First-principles data

| formula | symmetry | system | functional | remark | result | experiment |
|---|---|---|---|---|---|---|
| tetragonal Co2PdPtSi2 | No. 99 | - | PET-OMat-S (machine-learned potential) | - | V/N 12.9 Å³ per atom | - |
| rhombohedral C4HfSi3 | No. 160 | - | PET-OMAD-S (machine-learned potential) | without LO-TO splitting | maximum zone-center phonon frequency (no LO-TO splitting) 901 cm-1 | - |
| HfSnPtSe6 | R3 | -1.2% biaxial strain in the (0001) plane | HSE06+D3(BJ) | without LO-TO splitting | maximum zone-center phonon frequency (no LO-TO splitting) 247 cm-1 | - |
| orthorhombic Cs2PdS2 | No. 71 | - | PET-OMAD-S (machine-learned potential) | - | bulk elastic modulus 34 GPa | - |
| rhombohedral AlAs4Ga5P2 | No. 146 | uniaxial [1-100] strain of +3.6%, laterally clamped | DFT (PBEsol) | without LO-TO splitting | maximum zone-center phonon frequency (no LO-TO splitting) 392 cm-1 | - |
| cubic GaNY3 | No. 221 | - | r2SCAN meta-GGA | - | DOS near E_F (about ±0.4 eV) 0.372 states/eV per atom | - |
| trigonal ordered Mg0.25Zn0.75Se | No. 156 | - | DFT (PBEsol) | - | formation energy -0.79 eV/atom | - |
| tetragonal Ga5N6Sc | No. 115 | - | r2SCAN meta-GGA | - | mass density 5.540 g/cm^3; nearest-neighbor distance averaged over all atoms 1.970 Å; lattice parameter a 3.230 Å; unit-cell edge length c 13.72 Å; average Ga-site bond length (4 nearest neighbors) 1.961 Å | - |
| Zr2GeSnO8 | I-4 | - | PET-MAD-S 1.6 (machine-learned potential) | without LO-TO splitting | maximum zone-center phonon frequency (no LO-TO splitting) 758 cm-1 | - |
| Sc5Co4Ni | P4/mmm | +1.6% uniaxial strain along [100] | DFT (PBEsol) | without LO-TO splitting | maximum zone-center phonon frequency (no LO-TO splitting) 308 cm-1 | - |
| tetragonal aluminum nitride (AlN) | No. 136 | -1% isotropic strain within the (110) plane | MEAM (force field) | doubtful: it relaxed to a cell whose proportions differ from the given one's by over 8% | V/N 10.7 Å³ per atom | unstrained AlN (P63mc): volume 10.43 Å³/atom (diffraction) |
| ZrSi2-type hafnium disilicide | - | at a pressure of 8 GPa | r2SCAN meta-GGA | without LO-TO splitting | maximum zone-center phonon frequency (no LO-TO splitting) 486 cm-1 | - |
| hexagonal CePdSb | No. 194 | - | PET-OMat-S (machine-learned potential) | - | bulk elastic modulus 72 GPa | - |
| Pb3CdTe4 | Pmmm | +2% biaxial strain in the (001) plane, other dimensions held | DFT (PBEsol) | without LO-TO splitting | maximum zone-center phonon frequency (no LO-TO splitting) 110 cm-1 | - |
| orthorhombic AgCsKSb | No. 40 | - | r2SCAN meta-GGA | - | highest phonon frequency at q = 0 for the cell used in the calculation 187.9 cm-1; energy of mixing ΔE_mix (reference states: K2AgSb and Cs2AgSb, both in space group Cmcm) 23.78 meV atom⁻¹ | - |
| tetragonal AlTiY | No. 129 | - | DFT (PBEsol) | - | bulk elastic modulus 74 GPa | - |
| monoclinic Ba2S4SrZn | No. 10 | - | MACE-MPA-0 (machine-learned potential) | - | formation energy -1.54 eV/atom | - |
| tetragonal CuNiZr4 | No. 97 | - | r2SCAN+rVV10 | - | DOS near E_F (about ±0.2 eV) 0.995 states/eV per atom | - |
| RbLaSeTe | R3m | on the lattice of CsLaSeTe | HSE06 hybrid DFT | - | theoretical minimum vertical band gap 2.991 eV | - |
| triclinic ordered Zn0.5Cd0.5N6 | No. 1 | - | r2SCAN meta-GGA | - | lattice parameter a 5.576 Å; b-axis length 6.233 Å; unit-cell edge length c 7.342 Å; mass density 2.723 g/cm^3; nearest-neighbor distance averaged over all atoms 1.297 Å; d_min(Zn–first shell) 1.956 Å | - |
| rhombohedral Br6In2Pb | No. 146 | - | DFT (PBEsol) | - | elastic Debye temperature θ_D 92.01 K | - |
| trigonal CsF6NaSe | No. 149 | - | PET-MAD-S 1.6+D3(BJ) (machine-learned potential) | - | V/N 19.8 Å³ per atom | - |
| tetragonal Al2MgSe4 | No. 121 | +1.5% isotropic strain within the (001) plane | r2SCAN meta-GGA | - | ε_zz (z normal to the (001) plane) -1.438 % | - |
| tetragonal IrNiSb | No. 129 | - | LDA (VWN) | - | DOS near E_F (about ±0.2 eV) 0.175 states/eV per atom | - |
| Mn2GaC MAX phase | P63/mmc | - | r2SCAN meta-GGA | - | V/N 11.3 Å³ per atom | - |
| AlIn3S6 | Cm | - | WC | - | m_e* 0.30 m_e | - |
| TaTi2AlB | P4/mmm | - | HSE06 hybrid DFT | - | elastic stiffness coefficient c33 404.1 GPa; elastic stiffness coefficient c44 84.29 GPa; Poisson's ratio (Voigt–Reuss–Hill average) 0.225; polycrystalline P-wave velocity 6.777 km s⁻¹; S-wave velocity of the polycrystalline material 4.038 km s⁻¹; elastic Debye temperature θ_D 534.3 K | - |
| chalcopyrite magnesium silicon phosphide | - | uniaxial [100] strain of +3%, laterally clamped | M06-SX | - | theoretical minimum vertical band gap 1.995 eV | unstrained MgSiP2 (chalcopyrite, I-42d): band gap 2.03 eV (298 K, pseudodirect, E perpendicular to c, photoconductivity) |
| tetragonal GeK2MgSe4 | No. 121 | - | DFT (PBEsol) | - | theoretical minimum vertical band gap 1.870 eV | - |
| Cr2Fe | Cmcm | - | r2SCAN+SOC | - | magnetization M 0.74 Bohr magnetons per atom | - |
| Hg2Zn3S5 | R3m | +1% uniaxial strain along [11-20] | HSE06 hybrid DFT | - | lowest zone-center optical phonon frequency (negative if imaginary) 25.19 cm-1 | - |
| VNiGa2 | P4/mmm | - | DFT (PBEsol) | - | ρ × λ (directional average) 12.05 10⁻¹⁶ Ω m²; resistivity–mean free path product in the basal plane 12.51 10⁻¹⁶ Ω m²; c-axis resistivity–mean free path product 11.22 10⁻¹⁶ Ω m²; Poisson's ratio (Voigt–Reuss–Hill average) 0.335; polycrystalline P-wave velocity 5.604 km s⁻¹; S-wave velocity of the polycrystalline material 2.793 km s⁻¹ | - |